Simulation summary

ZrSSe (R3m)
functional: PBE+D3(BJ)
volume: 23.1 A^3/atom

AlYIn$_{2}$N$_{4}$ (P1)
functional: LDA
volume: 14.3 A^3/atom

MoTiCN (P3m1), +0.5% uniaxial deformation along [1$\bar{1}$00]
functional: AM05
volume: 10.0 A^3/atom

ErCr7O12 (Im-3)
functional: PBE+U
volume: 10.4 A^3/atom

GePbCSn (R3m)
functional: GGA-PBEsol
volume: 22.1 A^3/atom

Fe$_{2}$Sc$_{3}$Si$_{3}$ (Cmcm)
functional: GGA-PBE
volume: 15.8 A^3/atom

FeMnSe$_{2}$ (P$\bar{4}$m2)
functional: rev-vdW-DF2
volume: 18.1 A^3/atom

RhCo3 (P-6m2), at 10 GPa
functional: GGA-PBEsol
volume: 10.9 A^3/atom

PtSnSSe$_{3}$ (Pm)
functional: rev-vdW-DF2
volume: 22.8 A^3/atom

zirconium orthosilicate (P$\bar{3}$m1)
functional: GGA-PBEsol
volume: 22.5 A^3/atom
lab value: ZrSiO4 (I41/amd): volume 10.99 Å³/atom (diffraction)

NiVF (R3m), ε$_{biax}$ = -1.5% in the (0001) plane
functional: GGA-PBEsol
volume: 10.6 A^3/atom

BeZrSi (P6$_{3}$/mmc), ε$_{biax}$ = -1.5% in the (10$\bar{1}$0) plane
functional: revTPSS
volume: 14.0 A^3/atom

ordered Cd$_{0.5}$Mg$_{0.5}$Se (P3m1)
functional: GGA-PBEsol
volume: 27.2 A^3/atom

ordered Ta$_{0.5}$Nb$_{0.5}$C (P$\bar{6}$m2), P = 5 GPa, initial space group P3m1
functional: GGA-PBE
volume: 12.9 A^3/atom

Mg$_{4}$CdS$_{4}$Te (R3m), ε$_{biax}$ = -2% in the (0001) plane
functional: GGA-PBE
volume: 24.8 A^3/atom

ordered Na$_{0.5}$Li$_{0.5}$O (P6$_{3}$/mmc)
functional: SevenNet-l3i5 (machine-learned potential)
volume: 10.8 A^3/atom